Computed values

When GeI4 (I-43m) is calculated with HSE06, the calculated smallest direct gap is 2.16 eV.

We ran r2SCANh on Cu2GaAlSe4 (I-4) and found that its atomic volume is 21.7 A^3/atom.

When LuHfFe3Co (R3m) is calculated with r2SCAN, the magnetic moment per atom is 1.18 μB/atom.

We ran r2SCAN on Hf3SbN (Cmcm) and found that its magnetic moment per atom is 0.00 μB/atom.

When TiMn6Ge6 (Immm) is calculated with r2SCAN, the magnetic moment per atom is 1.04 μB/atom.

When Th2InGa2 (P4/mbm) is calculated with r2SCAN, the magnetic moment per atom is 0.00 μB/atom.

When Ca2MgNi2 (P4/mbm) is calculated with r2SCAN, the density ρ is 3.48 g/cm3, the E_coh per atom is 3.06 eV per atom and the D(E_F) is 0.67 per eV per atom.

We ran r2SCAN+rVV10 on Li2ZnGeS4 (Pc) and found that its atomic volume is 19.8 A^3/atom. Experimentally, Li2ZnGeS4 (Pc) has a volume of 19.84 Å³/atom (296 K, diffraction).